Computed values

Within LDA (VWN), a (001) slab of tetragonal MoSi2 (11.8 Å film) is found to have a D(E) averaged from about 0.2 eV below to about 0.2 eV above E_F of 0.380 states/eV per atom. A (11-20) slab of trigonal PdPtTe2 (space group #164) (8.4 Å film) was studied in DFT-PBE, where its D(E) averaged from about 0.2 eV below to about 0.2 eV above E_F equals 0.475 states/eV per atom. Within DFT (LDA), a (100) slab of monoclinic Fe4Co (space group #12) (6.9 Å film) (remark: doubtful) is found to have a D(E) averaged from about 0.2 eV below to about 0.2 eV above E_F of 1.948 states/eV per atom. A (100) slab of orthorhombic TiSnAs2Te2 (space group #44) (7.3 Å film) was studied in DFT-PBE, where its D(E) averaged from about 0.2 eV below to about 0.2 eV above E_F equals 0.365 states/eV per atom. Mo (space group Im-3m) was studied in DFT-PBE, where its D(E) averaged from about 0.2 eV below to about 0.2 eV above E_F equals 0.606 states/eV per atom and its avg. Fermi velocity v_F equals 8.262 10⁵ m/s. Within DFT (LDA), L12 Fe3Ge is found to have a D(E) averaged from about 0.2 eV below to about 0.2 eV above E_F of 0.837 states/eV per atom, an avg. Fermi velocity v_F of 2.777 10⁵ m/s, a spin polarisation in the vicinity of the Fermi level of -31.25 % and a maximum site-projected spin moment of 2.335 μB. Experimentally, it has an ordered moment of 2.2 μB (for Fe, magnetization and Mossbauer spectroscopy). Within DFT (LDA), ScSbSeTe2 (space group R3m) (remark: doubtful) is found to have a D(E) averaged from about 0.2 eV below to about 0.2 eV above E_F of 0.025 states/eV per atom. A (001) slab of η-AuSn4 (space group #68) (12.9 Å film) was studied in DFT-PBEsol, where its D(E) averaged from about 0.2 eV below to about 0.2 eV above E_F equals 0.485 states/eV per atom. Within DFT-PBEsol, the (100) surface of ε-Ti2N (space group P42/mnm) (7.4 Å film) is found to have a D(E) averaged from about 0.2 eV below to about 0.2 eV above E_F of 1.222 states/eV per atom. A (0001) slab of rhombohedral Zr3CN (space group #148) (10.5 Å film) was studied in DFT-PBE, where its D(E) averaged from about 0.2 eV below to about 0.2 eV above E_F equals 0.720 states/eV per atom. Within DFT (LDA), rhombohedral SnGe3 (space group #160) is found to have a D(E) averaged from about 0.2 eV below to about 0.2 eV above E_F of 0.061 states/eV per atom. orthorhombic K2Au3 (space group #71) was studied in DFT-PBEsol, where its D(E) averaged from about 0.2 eV below to about 0.2 eV above E_F equals 0.209 states/eV per atom. Within DFT-PBEsol, a (010) slab of orthorhombic Ni2GeSi (space group #31) (10.5 Å film) is found to have a D(E) averaged from about 0.2 eV below to about 0.2 eV above E_F of 0.429 states/eV per atom. The (001) surface of Pt (space group Fm-3m) (7.9 Å film) was studied in PBE+rVV10L, where its D(E) averaged from about 0.2 eV below to about 0.2 eV above E_F equals 1.882 states/eV per atom. Within rSCAN, a film with its surfaces parallel to the (0001) planes of FeCo2 (about 12 Å thick ({111} on the underlying cubic axes), with Pt for the outermost Co) is found to have a D(E) averaged from about 0.2 eV below to about 0.2 eV above E_F of 0.590 states/eV per atom, a spin polarisation in the vicinity of the Fermi level of -51.05 % and a maximum site-projected spin moment of 2.956 μB. A (10-10) slab of hexagonal AuS (space group #186) (6.6 Å film) was studied in DFT-PBEsol, where its D(E) averaged from about 0.2 eV below to about 0.2 eV above E_F equals 0.847 states/eV per atom.